| Formula | Space group | Case | Method | Remark | Result | measured |
|---|---|---|---|---|---|---|
| FeTi<sub>2</sub>F<sub>9</sub> | #164 | - | TM | doubtful: it includes the strain energy of another functional's geometry | formation energy -3.07 eV/atom | - |
| ZnPb<sub>2</sub>MgTe<sub>4</sub> | #160 | - | DFT-r2SCAN | - | hole mass (harmonic mean over directions) 1.022 m_e | - |
| AlCuF<sub>6</sub> | #147 | (0001) plane strained biaxially by -2.4%, remaining dimensions unchanged | PBEsol+DMFT | - | largest lasting moment of a d shell in the paramagnet 1.801 μB; largest instantaneous moment of a d shell 1.848 μB | - |
| 1T-NbSe<sub>2</sub> | - | - | DFT (LDA) | - | volume 20.5 Å³/atom | NbSe2 (P-6m2): volume = 22.24 Å³/atom (diffraction) |
| Ag<sub>2</sub>KCs<sub>3</sub>Sb<sub>2</sub> | #6 | - | rMGGAC | - | mean electron effective mass 0.51 m_e | - |
| AgCoW<sub>2</sub> | #25 | at 4 gigapascals | PBEsol+DMFT | - | largest lasting moment of a d shell in the paramagnet 0.243 μB; largest instantaneous moment of a d shell 1.508 μB; mass enhancement of the quasiparticles 1.209 | - |
| Re<sub>6</sub>V<sub>5</sub>Si | #65 | - | PBEsol+DMFT | - | largest lasting moment of a d shell in the paramagnet 0.000 μB; largest instantaneous moment of a d shell 1.738 μB; mass enhancement of the quasiparticles 1.058 | - |
| SrSiOSe2 | P212121 | - | DFT-HSE06 | - | theoretical band gap 4.38 eV | - |
| τ-AlMn | #123 | - | PBEsol+DMFT | - | largest lasting moment of a d shell in the paramagnet 2.520 μB; largest instantaneous moment of a d shell 2.936 μB | - |
| SnGe3Se3Te | Pm | +1.2% biaxial strain in the (001) plane | r²SCAN+rVV10 | - | mean electron effective mass 0.25 m_e | - |
| GaPO<sub>4</sub> | #180 | - | DD-RSH-CAM | - | theoretical smallest direct gap 9.776 eV | GaPO4 (P3121): band gap = 7.1 eV |
| Ni8FeCo | Cmmm | - | DFT-r2SCAN | - | volume 10.7 Å³/atom | - |
| Sn<sub>2</sub>InNi<sub>9</sub> | #123 | - | DFT-PBEsol | - | volume 12.4 Å³/atom | - |
| Al<sub>2</sub>Sr<sub>4</sub>Ge<sub>2</sub>AsP | #6 | - | MACE-MPA-0 (machine-learned potential) | - | formation energy -0.71 eV/atom | - |
| Co<sub>2</sub>MoTi<sub>3</sub>Si<sub>3</sub> | #38 | under biaxial strain of +2% in the (001) plane | DFT-r2SCAN | - | density of states within about 0.2 eV of the Fermi level 0.583 states/eV per atom; energy relative to the unstrained cell 11.46 meV/atom; mean in-plane stress, positive in tension 6.536 GPa | - |
| PtSrH<sub>4</sub> | #71 | [001], [100] shear strain component = +1.12% | DFT-HSE06 | - | theoretical band gap 2.48 eV | - |
| C<sub>8</sub>H<sub>32</sub>B<sub>6</sub>CrO<sub>2</sub> | #14 | at 6 gigapascals | DFT-HSE06 | not the ground state; doubtful: the run may have ended in a false, metastable or unconverged electronic or spin state | net magnetic moment 0.04 μB/atom | - |
| Na<sub>2</sub>BeGeS<sub>4</sub> | #82 | - | DFT-HSE06 | - | onset of strong absorption (10 per μm) 4.636 eV; reflectance at 589 nm 13.53 %; refractive index at 589 nm 2.164; extinction coefficient at 589 nm 0.000; refractive index at 193 nm 2.740; extinction coefficient at 193 nm 1.357 | - |
| Zr<sub>6</sub>CO<sub>2</sub> | #162 | - | DFT-r2SCAN | - | formation energy -1.54 eV/atom | - |
| rhombohedral graphite (C) | - | under uniaxial strain of +2.4% in the [1-100] direction | rev-vdW-DF2 | - | mean transverse strain -0.130 % | - |
| PuCoC2 | Amm2 | +2.25% biaxial strain in the (001) plane, other dimensions held | DFT-PBEsol | - | density of states within about 0.2 eV of the Fermi level 1.844 states/eV per atom; mean Fermi velocity 0.767 10⁵ m/s; spin polarisation near the Fermi level 88.04 %; largest spin moment on one atom 4.434 μB; energy relative to the unstrained cell 14.12 meV/atom; mean in-plane stress, positive in tension 8.103 GPa | - |
| IrAg<sub>2</sub>BaF<sub>8</sub> | #10 | under biaxial strain of +1.5% in the (100) plane | DFT-HSE06 | - | net magnetic moment 0.08 μB/atom | - |
| HgAsSb | #156 | under biaxial strain of +1% in the (0001) plane | DFT-r2SCAN | - | energy relative to the unstrained cell 0.588 meV/atom; mean in-plane stress, positive in tension 0.427 GPa | - |
| GaFe<sub>5</sub> | #123 | - | DFT-PBEsol | - | formation energy -0.04 eV/atom | - |
| Sn<sub>5</sub>Ag<sub>3</sub> | #8 | - | rVV10 | - | density of states within about 0.2 eV of the Fermi level 0.398 states/eV per atom | - |
| TeAsI | #11 | (100) plane strained biaxially by +2.4%, remaining dimensions unchanged | HLE16 | - | hole mass (harmonic mean over directions) 2.535 m_e | - |
| CrRbS<sub>2</sub>O<sub>8</sub> | #147 | keeping the KCrS<sub>2</sub>O<sub>8</sub> lattice | DD-r²SCANH | - | net magnetic moment 0.25 μB/atom | unstrained CrRbS2O8 (P-3): saturation moment per atom = 0.25 μB (powder, 1.8 K, magnetisation against field) |
| Cu<sub>2</sub>AgSb<sub>4</sub> | #166 | - | DFT-r2SCAN | - | density 7.613 g/cm³; mean distance to the nearest neighbour 2.706 Å; lattice constant a 4.209 Å; lattice constant c 30.79 Å; mean distance from the Sb site to its first shell of neighbours 2.833 Å | - |
| MoV<sub>2</sub>Ge<sub>2</sub>Si<sub>4</sub> | #5 | at 6 gigapascals | DFT-r2SCAN | - | density of states within about 0.2 eV of the Fermi level 0.450 states/eV per atom | - |
| Ag6CdIn | P4/mmm | - | DFT-PBEsol | - | volume 17.5 Å³/atom | - |
| BiScBa<sub>2</sub>O<sub>6</sub> | #225 | - | RS-DDH | - | theoretical band gap 3.95 eV | - |
| CuBa<sub>2</sub>Cl<sub>6</sub> | #139 | - | DFT (LDA) | - | density of states within about 0.2 eV of the Fermi level 0.313 states/eV per atom | - |